Formula & Space group & System & Theory & Atomic volume [A^3/atom] & expt. \\
\hline
Bi3O7Ru & C2221, No. 20 & - & r2SCAN+rVV10 & 14.1 & - \\
Ge16Hf15Os & Cm, No. 8 & - & r2SCAN & 18.1 & - \\
Sr4CaCl10 & Immm & - & HSE06 & 28.0 & - \\
HfTe3 & P21/m & - & vdW-DF3-opt2 & 28.6 & - \\
hawleyite (cadmium sulphide) & - & - & r2SCAN+rVV10 & 25.0 & volume 24.81 Å³/atom (diffraction) \\
AsInSeZn & R3m, No. 160 & - & r2SCAN+rVV10 & 25.5 & - \\
Ge2O6Zr & P-31m, No. 162 & - & HSE06 & 10.4 & - \\
olivine FeMnO4Si & - & - & r2SCAN+U & 11.4 & - \\
Ca7InO16V8 & C2, No. 5 & - & HSE06 & 11.8 & - \\
CdCsNaS2 & I-4m2, No. 119 & - & HSE06 & 28.5 & - \\
AsCdClHg & Pmma, No. 51 & - & r2SCAN+rVV10 & 28.9 & - \\
CuGa16Pb7Se16Te16 & C2, No. 5 & - & PBEsol & 28.2 & - \\
AsNiPd & P-62m, No. 189 & - & r2SCAN & 13.8 & - \\
RuTe4Zr4 & I4/m, No. 87 & spin polarization neglected & r2SCAN & 24.6 & - \\
sodium hexathiohypodiphosphate & C2/m, No. 12 & - & r2SCAN & 22.5 & - \\
double perovskite Ba2NaO6Os & - & - & r2SCAN & 14.2 & volume 14.23 Å³/atom (diffraction) \\
Pd2Pt3Sr & P6/mmm, No. 191 & - & PBEsol & 18.1 & - \\
L12 ScGa3 & Pm-3m & - & LDA & 15.9 & volume 17.17 Å³/atom (diffraction) \\
PtUZn & Pnma, No. 62 & spin polarization neglected & r2SCAN & 18.1 & - \\
B2Co3Y & P6/mmm, No. 191 & - & r2SCAN & 10.8 & volume 11.18 Å³/atom (diffraction) \\
YGa7(BF4)8 & I-42m & - & r2SCAN & 17.5 & - \\
ScW2 & Fd-3m, No. 227 & - & r2SCAN & 18.4 & - \\
MnNi3Sc2 & P63/mmc, No. 194 & - & r2SCAN & 14.2 & - \\
C4Co4Na12O28P3S & Cm, No. 8 & - & r2SCAN+U & 11.7 & - \\